Simulation summary

r²SCAN run on PtLa₂BaO₅ (space group P4/mbm) finished: BTE-calculated LTC along the a axis at 300 K using r2SCAN = 2.46 W m-1 K-1, lattice contribution to the thermal conductivity along b at 300 K (Boltzmann transport, r2SCAN meta-GGA) = 2.46 W m-1 K-1, c-axis lattice thermal conductivity at 300 K from the Boltzmann transport equation with r2SCAN = 2.76 W m-1 K-1, κ-weighted median phonon MFP (r2SCAN, BTE, 300 K) = 7.1 nm, directionally averaged lattice thermal conductivity κ_l at 300 K for a monoisotopic composition (Peierls–Boltzmann equation, r2SCAN) = 2.57 W m-1 K-1, r2SCAN BTE 4ph share of heat-carrying phonon scattering at T = 300 K = 12.0 %
r²SCAN run on GaAg₂BSe₄ (space group I-4) finished: BTE-calculated LTC along the a axis at 300 K using r2SCAN = 0.76 W m-1 K-1, lattice contribution to the thermal conductivity along b at 300 K (Boltzmann transport, r2SCAN meta-GGA) = 0.76 W m-1 K-1, c-axis lattice thermal conductivity at 300 K from the Boltzmann transport equation with r2SCAN = 0.56 W m-1 K-1, κ-weighted median phonon MFP (r2SCAN, BTE, 300 K) = 4.2 nm, directionally averaged lattice thermal conductivity κ_l at 300 K for a monoisotopic composition (Peierls–Boltzmann equation, r2SCAN) = 0.70 W m-1 K-1, r2SCAN BTE 4ph share of heat-carrying phonon scattering at T = 300 K = 27.0 %
r²SCAN+rVV10 run on alpha-Bi₂O₃ (space group P2₁/c) finished: BTE-calculated LTC along the a axis at 300 K using r2SCAN = 2.39 W m-1 K-1, lattice contribution to the thermal conductivity along b at 300 K (Boltzmann transport, r2SCAN meta-GGA) = 1.70 W m-1 K-1, c-axis lattice thermal conductivity at 300 K from the Boltzmann transport equation with r2SCAN = 2.18 W m-1 K-1, κ-weighted median phonon MFP (r2SCAN, BTE, 300 K) = 17.7 nm, directionally averaged lattice thermal conductivity κ_l at 300 K for a monoisotopic composition (Peierls–Boltzmann equation, r2SCAN) = 2.13 W m-1 K-1, r2SCAN BTE 4ph share of heat-carrying phonon scattering at T = 300 K = 9.2 %
r²SCAN run on Zn₂Ge₂AsP₃ (space group C2) finished: BTE-calculated LTC along the a axis at 300 K using r2SCAN = 27.49 W m-1 K-1, lattice contribution to the thermal conductivity along b at 300 K (Boltzmann transport, r2SCAN meta-GGA) = 25.81 W m-1 K-1, c-axis lattice thermal conductivity at 300 K from the Boltzmann transport equation with r2SCAN = 29.73 W m-1 K-1, κ-weighted median phonon MFP (r2SCAN, BTE, 300 K) = 360.3 nm, directionally averaged lattice thermal conductivity κ_l at 300 K for a monoisotopic composition (Peierls–Boltzmann equation, r2SCAN) = 29.47 W m-1 K-1, r2SCAN BTE 4ph share of heat-carrying phonon scattering at T = 300 K = 7.0 %
r²SCAN run on defect chalcopyrite Ga₂HgSe₄ (space group I-4) finished: BTE-calculated LTC along the a axis at 300 K using r2SCAN = 2.06 W m-1 K-1, lattice contribution to the thermal conductivity along b at 300 K (Boltzmann transport, r2SCAN meta-GGA) = 2.06 W m-1 K-1, c-axis lattice thermal conductivity at 300 K from the Boltzmann transport equation with r2SCAN = 2.09 W m-1 K-1, κ-weighted median phonon MFP (r2SCAN, BTE, 300 K) = 95.4 nm, directionally averaged lattice thermal conductivity κ_l at 300 K for a monoisotopic composition (Peierls–Boltzmann equation, r2SCAN) = 2.09 W m-1 K-1, r2SCAN BTE 4ph share of heat-carrying phonon scattering at T = 300 K = 15.8 %
r²SCAN run on orthorhombic perovskite GaYO₃ finished: BTE-calculated LTC along the a axis at 300 K using r2SCAN = 6.65 W m-1 K-1, lattice contribution to the thermal conductivity along b at 300 K (Boltzmann transport, r2SCAN meta-GGA) = 7.44 W m-1 K-1, c-axis lattice thermal conductivity at 300 K from the Boltzmann transport equation with r2SCAN = 7.27 W m-1 K-1, κ-weighted median phonon MFP (r2SCAN, BTE, 300 K) = 40.2 nm, directionally averaged lattice thermal conductivity κ_l at 300 K for a monoisotopic composition (Peierls–Boltzmann equation, r2SCAN) = 7.15 W m-1 K-1, r2SCAN BTE 4ph share of heat-carrying phonon scattering at T = 300 K = 5.2 %
r²SCAN run on GaInAg₂S₄ (space group I-4) finished: BTE-calculated LTC along the a axis at 300 K using r2SCAN = 0.85 W m-1 K-1, lattice contribution to the thermal conductivity along b at 300 K (Boltzmann transport, r2SCAN meta-GGA) = 0.85 W m-1 K-1, c-axis lattice thermal conductivity at 300 K from the Boltzmann transport equation with r2SCAN = 0.74 W m-1 K-1, κ-weighted median phonon MFP (r2SCAN, BTE, 300 K) = 15.5 nm, directionally averaged lattice thermal conductivity κ_l at 300 K for a monoisotopic composition (Peierls–Boltzmann equation, r2SCAN) = 0.82 W m-1 K-1, r2SCAN BTE 4ph share of heat-carrying phonon scattering at T = 300 K = 34.3 %
r²SCAN+rVV10 run on ordered In₀.₈₇₅Ga₀.₁₂₅Sb (space group F-43m) (remark: without scattering by electrons) finished: BTE-calculated LTC along the a axis at 300 K using r2SCAN = 11.28 W m-1 K-1, lattice contribution to the thermal conductivity along b at 300 K (Boltzmann transport, r2SCAN meta-GGA) = 11.28 W m-1 K-1, c-axis lattice thermal conductivity at 300 K from the Boltzmann transport equation with r2SCAN = 11.28 W m-1 K-1, directionally averaged lattice thermal conductivity κ_l at 300 K for a monoisotopic composition (Peierls–Boltzmann equation, r2SCAN) = 11.34 W m-1 K-1, lattice contribution to the thermal conductivity at 300 K, maximized over direction (Boltzmann equation, r2SCAN functional) = 11.28 W m-1 K-1
r²SCAN run on TiSi₂O₆ (space group C2/c) finished: BTE-calculated LTC along the a axis at 300 K using r2SCAN = 9.01 W m-1 K-1, lattice contribution to the thermal conductivity along b at 300 K (Boltzmann transport, r2SCAN meta-GGA) = 9.25 W m-1 K-1, c-axis lattice thermal conductivity at 300 K from the Boltzmann transport equation with r2SCAN = 13.76 W m-1 K-1, κ-weighted median phonon MFP (r2SCAN, BTE, 300 K) = 32.4 nm, directionally averaged lattice thermal conductivity κ_l at 300 K for a monoisotopic composition (Peierls–Boltzmann equation, r2SCAN) = 10.72 W m-1 K-1, r2SCAN BTE 4ph share of heat-carrying phonon scattering at T = 300 K = 10.9 %
r²SCAN run on Cu₂B₂Te₃Se (space group C2) finished: BTE-calculated LTC along the a axis at 300 K using r2SCAN = 8.88 W m-1 K-1, lattice contribution to the thermal conductivity along b at 300 K (Boltzmann transport, r2SCAN meta-GGA) = 7.97 W m-1 K-1, c-axis lattice thermal conductivity at 300 K from the Boltzmann transport equation with r2SCAN = 8.89 W m-1 K-1, κ-weighted median phonon MFP (r2SCAN, BTE, 300 K) = 118.9 nm, directionally averaged lattice thermal conductivity κ_l at 300 K for a monoisotopic composition (Peierls–Boltzmann equation, r2SCAN) = 8.89 W m-1 K-1, r2SCAN BTE 4ph share of heat-carrying phonon scattering at T = 300 K = 6.5 %
r²SCAN run on half-Heusler NiScSb (space group F-43m) finished: BTE-calculated LTC along the a axis at 300 K using r2SCAN = 14.39 W m-1 K-1, lattice contribution to the thermal conductivity along b at 300 K (Boltzmann transport, r2SCAN meta-GGA) = 14.39 W m-1 K-1, c-axis lattice thermal conductivity at 300 K from the Boltzmann transport equation with r2SCAN = 14.39 W m-1 K-1, κ-weighted median phonon MFP (r2SCAN, BTE, 300 K) = 45.0 nm, directionally averaged lattice thermal conductivity κ_l at 300 K for a monoisotopic composition (Peierls–Boltzmann equation, r2SCAN) = 14.86 W m-1 K-1, r2SCAN BTE 4ph share of heat-carrying phonon scattering at T = 300 K = 4.3 %; vs experiment: thermal conductivity = 8.1 W/(m K) (295 K, measured total)
r²SCAN run on Zn₂CaF₆ (space group P-31m) finished: BTE-calculated LTC along the a axis at 300 K using r2SCAN = 5.65 W m-1 K-1, lattice contribution to the thermal conductivity along b at 300 K (Boltzmann transport, r2SCAN meta-GGA) = 5.65 W m-1 K-1, c-axis lattice thermal conductivity at 300 K from the Boltzmann transport equation with r2SCAN = 4.16 W m-1 K-1, κ-weighted median phonon MFP (r2SCAN, BTE, 300 K) = 19.5 nm, directionally averaged lattice thermal conductivity κ_l at 300 K for a monoisotopic composition (Peierls–Boltzmann equation, r2SCAN) = 5.19 W m-1 K-1, r2SCAN BTE 4ph share of heat-carrying phonon scattering at T = 300 K = 8.6 %
r²SCAN+rVV10 run on kesterite-type ZnCu₂GeTe₄ (remark: without scattering by electrons) finished: BTE-calculated LTC along the a axis at 300 K using r2SCAN = 10.65 W m-1 K-1, lattice contribution to the thermal conductivity along b at 300 K (Boltzmann transport, r2SCAN meta-GGA) = 10.65 W m-1 K-1, c-axis lattice thermal conductivity at 300 K from the Boltzmann transport equation with r2SCAN = 9.98 W m-1 K-1, directionally averaged lattice thermal conductivity κ_l at 300 K for a monoisotopic composition (Peierls–Boltzmann equation, r2SCAN) = 10.68 W m-1 K-1, lattice contribution to the thermal conductivity at 300 K, maximized over direction (Boltzmann equation, r2SCAN functional) = 10.65 W m-1 K-1; vs experiment: thermal conductivity = 3.8 W/(m K) (295 K, less the electrons' part, lattice part)
r²SCAN run on InZn₂AgTe₄ (space group I-42m) finished: BTE-calculated LTC along the a axis at 300 K using r2SCAN = 3.85 W m-1 K-1, lattice contribution to the thermal conductivity along b at 300 K (Boltzmann transport, r2SCAN meta-GGA) = 3.85 W m-1 K-1, c-axis lattice thermal conductivity at 300 K from the Boltzmann transport equation with r2SCAN = 3.62 W m-1 K-1, κ-weighted median phonon MFP (r2SCAN, BTE, 300 K) = 111.0 nm, directionally averaged lattice thermal conductivity κ_l at 300 K for a monoisotopic composition (Peierls–Boltzmann equation, r2SCAN) = 3.80 W m-1 K-1, r2SCAN BTE 4ph share of heat-carrying phonon scattering at T = 300 K = 21.0 %
r²SCAN+rVV10 run on zinc-blende CdTe (space group F-43m) finished: BTE-calculated LTC along the a axis at 300 K using r2SCAN = 5.52 W m-1 K-1, lattice contribution to the thermal conductivity along b at 300 K (Boltzmann transport, r2SCAN meta-GGA) = 5.52 W m-1 K-1, c-axis lattice thermal conductivity at 300 K from the Boltzmann transport equation with r2SCAN = 5.52 W m-1 K-1, κ-weighted median phonon MFP (r2SCAN, BTE, 300 K) = 159.0 nm, directionally averaged lattice thermal conductivity κ_l at 300 K for a monoisotopic composition (Peierls–Boltzmann equation, r2SCAN) = 5.66 W m-1 K-1, r2SCAN BTE 4ph share of heat-carrying phonon scattering at T = 300 K = 35.6 %; vs experiment: thermal conductivity = 5.222 W/(m K) (295 K, photopyroelectric diffusivity and effusivity), thermal conductivity = 7.5 W/(m K) (300 K)
r²SCAN run on Al₂SiTe (space group I-42d) finished: BTE-calculated LTC along the a axis at 300 K using r2SCAN = 16.28 W m-1 K-1, lattice contribution to the thermal conductivity along b at 300 K (Boltzmann transport, r2SCAN meta-GGA) = 16.28 W m-1 K-1, c-axis lattice thermal conductivity at 300 K from the Boltzmann transport equation with r2SCAN = 14.77 W m-1 K-1, κ-weighted median phonon MFP (r2SCAN, BTE, 300 K) = 188.4 nm, directionally averaged lattice thermal conductivity κ_l at 300 K for a monoisotopic composition (Peierls–Boltzmann equation, r2SCAN) = 16.59 W m-1 K-1, r2SCAN BTE 4ph share of heat-carrying phonon scattering at T = 300 K = 7.8 %
r²SCAN run on Li₂CsBS₃ (space group Pnma) finished: BTE-calculated LTC along the a axis at 300 K using r2SCAN = 0.55 W m-1 K-1, lattice contribution to the thermal conductivity along b at 300 K (Boltzmann transport, r2SCAN meta-GGA) = 0.67 W m-1 K-1, c-axis lattice thermal conductivity at 300 K from the Boltzmann transport equation with r2SCAN = 0.59 W m-1 K-1, κ-weighted median phonon MFP (r2SCAN, BTE, 300 K) = 2.2 nm, directionally averaged lattice thermal conductivity κ_l at 300 K for a monoisotopic composition (Peierls–Boltzmann equation, r2SCAN) = 0.62 W m-1 K-1, r2SCAN BTE 4ph share of heat-carrying phonon scattering at T = 300 K = 21.3 %
r²SCAN run on CuMg2InS4 (space group I-42m) finished: BTE-calculated LTC along the a axis at 300 K using r2SCAN = 8.88 W m-1 K-1, lattice contribution to the thermal conductivity along b at 300 K (Boltzmann transport, r2SCAN meta-GGA) = 8.88 W m-1 K-1, c-axis lattice thermal conductivity at 300 K from the Boltzmann transport equation with r2SCAN = 6.74 W m-1 K-1, κ-weighted median phonon MFP (r2SCAN, BTE, 300 K) = 118.3 nm, directionally averaged lattice thermal conductivity κ_l at 300 K for a monoisotopic composition (Peierls–Boltzmann equation, r2SCAN) = 8.23 W m-1 K-1, r2SCAN BTE 4ph share of heat-carrying phonon scattering at T = 300 K = 16.3 %
r²SCAN run on MgCaLiSiN₃ (space group C2/m) finished: BTE-calculated LTC along the a axis at 300 K using r2SCAN = 6.08 W m-1 K-1, lattice contribution to the thermal conductivity along b at 300 K (Boltzmann transport, r2SCAN meta-GGA) = 4.56 W m-1 K-1, c-axis lattice thermal conductivity at 300 K from the Boltzmann transport equation with r2SCAN = 5.80 W m-1 K-1, κ-weighted median phonon MFP (r2SCAN, BTE, 300 K) = 13.2 nm, directionally averaged lattice thermal conductivity κ_l at 300 K for a monoisotopic composition (Peierls–Boltzmann equation, r2SCAN) = 5.56 W m-1 K-1, r2SCAN BTE 4ph share of heat-carrying phonon scattering at T = 300 K = 12.0 %
r²SCAN+rVV10 run on Ga₂MgTe₄ (space group I-4) finished: BTE-calculated LTC along the a axis at 300 K using r2SCAN = 3.66 W m-1 K-1, lattice contribution to the thermal conductivity along b at 300 K (Boltzmann transport, r2SCAN meta-GGA) = 3.66 W m-1 K-1, c-axis lattice thermal conductivity at 300 K from the Boltzmann transport equation with r2SCAN = 5.02 W m-1 K-1, κ-weighted median phonon MFP (r2SCAN, BTE, 300 K) = 77.4 nm, directionally averaged lattice thermal conductivity κ_l at 300 K for a monoisotopic composition (Peierls–Boltzmann equation, r2SCAN) = 4.20 W m-1 K-1, r2SCAN BTE 4ph share of heat-carrying phonon scattering at T = 300 K = 9.0 %
r²SCAN run on ordered InSb₀.₅P₀.₅ (space group R3m) (remark: without scattering by electrons; metallic, and in good metals electrons carry most of the heat; the lattice part leaves out scattering by electrons, so may be too high) finished: BTE-calculated LTC along the a axis at 300 K using r2SCAN = 13.95 W m-1 K-1, lattice contribution to the thermal conductivity along b at 300 K (Boltzmann transport, r2SCAN meta-GGA) = 13.95 W m-1 K-1, c-axis lattice thermal conductivity at 300 K from the Boltzmann transport equation with r2SCAN = 11.26 W m-1 K-1, directionally averaged lattice thermal conductivity κ_l at 300 K for a monoisotopic composition (Peierls–Boltzmann equation, r2SCAN) = 13.12 W m-1 K-1, lattice contribution to the thermal conductivity at 300 K, maximized over direction (Boltzmann equation, r2SCAN functional) = 13.95 W m-1 K-1
r²SCAN+rVV10 run on IrSb₂ (space group P2₁/c) finished: BTE-calculated LTC along the a axis at 300 K using r2SCAN = 19.13 W m-1 K-1, lattice contribution to the thermal conductivity along b at 300 K (Boltzmann transport, r2SCAN meta-GGA) = 21.00 W m-1 K-1, c-axis lattice thermal conductivity at 300 K from the Boltzmann transport equation with r2SCAN = 21.01 W m-1 K-1, κ-weighted median phonon MFP (r2SCAN, BTE, 300 K) = 107.9 nm, directionally averaged lattice thermal conductivity κ_l at 300 K for a monoisotopic composition (Peierls–Boltzmann equation, r2SCAN) = 20.01 W m-1 K-1, r2SCAN BTE 4ph share of heat-carrying phonon scattering at T = 300 K = 3.4 %
r²SCAN run on TiCu₂O₃ (space group Cmc2₁) finished: BTE-calculated LTC along the a axis at 300 K using r2SCAN = 2.26 W m-1 K-1, lattice contribution to the thermal conductivity along b at 300 K (Boltzmann transport, r2SCAN meta-GGA) = 2.25 W m-1 K-1, c-axis lattice thermal conductivity at 300 K from the Boltzmann transport equation with r2SCAN = 1.53 W m-1 K-1, κ-weighted median phonon MFP (r2SCAN, BTE, 300 K) = 3.6 nm, directionally averaged lattice thermal conductivity κ_l at 300 K for a monoisotopic composition (Peierls–Boltzmann equation, r2SCAN) = 2.02 W m-1 K-1, r2SCAN BTE 4ph share of heat-carrying phonon scattering at T = 300 K = 28.1 %
r²SCAN+rVV10 run on ZrDy₂S₅ (space group Pnma) finished: BTE-calculated LTC along the a axis at 300 K using r2SCAN = 2.46 W m-1 K-1, lattice contribution to the thermal conductivity along b at 300 K (Boltzmann transport, r2SCAN meta-GGA) = 3.52 W m-1 K-1, c-axis lattice thermal conductivity at 300 K from the Boltzmann transport equation with r2SCAN = 3.25 W m-1 K-1, κ-weighted median phonon MFP (r2SCAN, BTE, 300 K) = 49.1 nm, directionally averaged lattice thermal conductivity κ_l at 300 K for a monoisotopic composition (Peierls–Boltzmann equation, r2SCAN) = 3.10 W m-1 K-1, r2SCAN BTE 4ph share of heat-carrying phonon scattering at T = 300 K = 3.2 %